1. Sc3InAlN5 [I4mm]: PBEsol unit-cell edge length a 3.150 angstrom, unit-cell parameter c 22.23 angstrom, ρ_calc 5.219 g/cm3, mean nearest-neighbour distance 2.130 angstrom, shortest nearest-neighbor distance 2.021 angstrom
2. In5P2As2Sb [I-4m2]: PBE (remark: doubtful: it includes the strain energy of another functional's geometry) formation energy -0.16 eV/atom
3. Pd4Se3S5 [R3]: PET-OMat-S (machine-learned potential) formation energy -0.23 eV/atom
4. MgCdCl4 [C2/m]: SevenNet-l3i5+D3(BJ) (machine-learned potential) (remark: without LO-TO splitting) highest Γ-point phonon frequency 287 1/cm
5. GaAl3O6 [R3], neutral O vacancy defect (site 2 of 2), 40-atom cell: HSE06@PBE calculated maximum bandgap in the neighbourhood of the Fermi energy 4.044 eV, calculated electronic gap between occupied and empty levels 4.044 eV; vs experimental value: GaAl3O6 (alloy, R-3c): band gap = 7.88 eV (film, XPS energy-loss onset)
6. alpha-cristobalite germania [P4_12_12], (0 0 1) slab, 14.4 Å film: r²SCAN mean nearest-neighbour distance 1.725 angstrom, z_max − z_min of the slab's atomic positions 13.49 angstrom, shortest nearest-neighbor distance 1.623 angstrom
7. In2Ga2PAs3 [R3m], Ge dopant on an As site (next to 1 Ga and 3 In), 8.33% Ge: r²SCAN (remark: doubtful: the moment doesn't fit the electron count, so bands are partly filled on this k-mesh) calculated electronic gap between occupied and empty levels 0.000 eV
8. PbCdSSe [R3m], (11-20) slab, 8.2 Å film: vdW-DF-cx calculated bandgap 1.30 eV
9. beta-Ge3N4 [P63/m], neutral N interstitial, 42-atom cell: AM05 calculated electronic gap between occupied and empty levels 0.580 eV
10. Tl3AsSe2S [Cm]: GLLB-SC electron effective mass m* 0.40 m_e
11. α-Al2O3 [R-3c], (10-11) surface, 7.9 Å film: r²SCAN+D3(BJ) E_surf 2.68 J/m²; vs experimental value: Al2O3 (R-3c): mean surface energy = 1 J/m² (from equilibrium with liquid nickel, sessile drop)
12. ScB7N8 [Cm], neutral N vacancy defect (site 5 of 8), 48-atom cell, from the pure elements: MACE-MPA-0 (machine-learned potential) (remark: doubtful: it includes the strain energy of another functional's geometry) formation energy 5.27 eV
13. PdNiGe2 [Pmn2_1], (1 0 0) slab, 7.0 Å film: PBE D(E) averaged from about 0.2 eV below to about 0.2 eV above E_F 0.418 states/eV per atom
14. 2H-zinc(II) selenide, (10-10) slab, 3.5 Å film: HSE06+D3(BJ) calculated bandgap 3.28 eV; vs experimental value: bulk ZnSe (wurtzite, P63mc): band gap = 2.8 eV
15. TiSSe [P3m1], two-dimensional structure, 3 layers: MS2 (remark: doubtful) WF 5.55 eV
16. HfZrO4 (HZO) [P2_1/c], (0 0 1) slab, 10.7 Å film: PBEsol E_surf 1.47 J/m²
17. WSSe [R3m], two-dimensional structure, 3 layers: LDA (remark: doubtful) E_vac − E_CBM 3.64 eV
18. GeSi7 [R3], P dopant on a Si site (site 1 of 3), under -1.5% of biaxial strain in the (0001) plane ({111} on the underlying cubic axes), 1 in 28: PBEsol ΔE_sub -0.14 eV
19. WMoSe4 [Pmmn]: MACE-MPA-0+D3(BJ) (machine-learned potential) cell volume per atom 20.6 Å³/atom
20. Sn3Ge5 [R3m], neutral F in an interstitial position, 32-atom cell, Ge-rich: PET-MAD-S 1.6 (machine-learned potential) formation energy -2.19 eV
21. ZrSnGe2O8 [P-1]: PBEsol Debye temperature Θ_D from the average sound velocity 660.1 K
22. GaAl2AsSb2 [P3m1]: PBE formation energy -0.24 eV/atom
23. MgCd2Zn3O6 [C2]: PBE electron effective mass m* 0.13 m_e
24. HfTa2ZrNbC5 [Imm2], (0 1 0) slab, 6.8 Å film: PBEsol calculated bandgap 0.00 eV